Computed values

Measurements on unstrained Gd2O3 (Ia-3) find a band gap of 5.4 eV (at an unstated temperature). When hexagonal Gd2O3 (P-3m1) (-1% biaxial strain in the (0001) plane) is calculated with LDA (VWN), the calculated E$_g$ is 2.9 eV.
When bismuth antimonate (#65) ((001) plane strained biaxially by -1.6%) is calculated with HSE06@PBE, the calculated E$_g$ is 1.8 eV.
We ran DFT-LDA on Al2 B3 N6 Sc1 (#187) and found that its calculated E$_g$ is 0.0 eV.
Experimentally, Ba0.5Sr0.5TiO3 (alloy, Pm-3m) has an optical gap of 3.2 eV (film, spin-coated at 8000 rpm on Si, annealed at 850 C, Tauc plot from reflectance). We ran vdW-DF-cx on ordered Ba$_{0.5}$Sr$_{0.5}$TiO$_3$ (#6) ((100) plane strained biaxially by -0.8%) and found that its calculated E$_g$ is 1.9 eV.
We ran PBE0@PBE on Al1 Ga2 P3 (#8) (Cm site ordering, fraction of unlike pairs = 44%) and found that its calculated E$_g$ is 2.8 eV.
When GeTiO4 (Cmmm) is calculated with hybrid DFT (HSE06), the calculated E$_g$ is 2.8 eV.
We ran HSE06@PBE on ZrMoO5 (I4mm) (at 12 GPa) and found that its calculated E$_g$ is 3.0 eV.
When Cl4 Cu1 Zn1 (#115) ((001) plane strained biaxially by -1.5%) is calculated with PBE+D3, the calculated E$_g$ is 0.0 eV.
Experiment gives unstrained NaNbO3 (Pbcm) a band gap of 3.78 eV (295 K, spectroscopic ellipsometry). When N-phase sodium metaniobate ((0001) plane strained biaxially by +1.6%) is calculated with WC, the calculated E$_g$ is 2.3 eV.
When Au (Fm-3m) is measured, the band gap is 0 eV (a metal, no gap). When gold (#225) is calculated with PBE+SOC, the calculated E$_g$ is 0.0 eV.
When Ni1 Pt1 Si2 Ti2 (#11) is calculated with SCAN, the calculated E$_g$ is 0.0 eV.
When Hf2Sn3O10 (Cmmm) (on the lattice of Ti2Sn3O10) is calculated with hybrid DFT (HSE06), the calculated E$_g$ is 4.7 eV.
When TaMnFe (Amm2) (-1% uniaxial strain along [100]) is calculated with DFT (PBEsol), the calculated E$_g$ is 0.0 eV.
We ran PBE0@PBE on Al1 In2 N3 (#186) and found that its calculated E$_g$ is 2.1 eV.
When S3 Se1 Sn1 Ti1 (#156) (at a pressure of 6 GPa) is calculated with DFT-LDA, the calculated E$_g$ is 0.0 eV.
When I6 K3 Mo1 (#225) (at the lattice parameters of K$_3$MoBr$_6$) is calculated with HSE06@PBE, the calculated E$_g$ is 2.5 eV.
We ran DFT (PBEsol) on SnZnO2 (P3m1) (remark: doubtful: the gap is so narrow that the bands may be crossed or inverted) and found that its calculated E$_g$ is 0.1 eV.
In the lab, LiNbO3 (R3c) shows an optical gap of 3.91 eV (UV absorption edge at an absorption coefficient of 20 cm-1). We ran HSE06@PBE on ferroelectric lithium metaniobate and found that its calculated E$_g$ is 5.5 eV.
We ran DFT (PBE) on Fe1 La2 S6 Ti1 (#225) and found that its calculated E$_g$ is 0.0 eV.
We ran hybrid DFT (HSE06) on P2 Sr2 Zn1 (#72) and found that its calculated E$_g$ is 1.4 eV.
When Al1 N2 Y1 (#156) is calculated with revPBE, the calculated E$_g$ is 1.7 eV.
In the lab, SnSSe (alloy, P-3m1) shows a band gap of 1.59 eV (nanostructure, diffuse reflectance). When Janus SnSSe (#156) ((0001) plane strained biaxially by -2.4%) is calculated with GW (G0W0@PBE), the calculated E$_g$ is 1.2 eV.
When ordered Ge$_{0.625}$Si$_{0.375}$ (#160) ((0001) in-plane biaxial strain of +3%, no out-of-plane cell relaxation) is calculated with GFN1-xTB (tight binding) (remark: doubtful: the gap is so narrow that the bands may be crossed or inverted), the calculated E$_g$ is 0.1 eV.
We ran GW (G0W0@PBE) on marcasite ferrous disulfide (-0.8% uniaxial strain parallel to [001]) (remark: doubtful: the k-points may have missed a band edge, or a crossing of bands) and found that its calculated E$_g$ is 0.8 eV.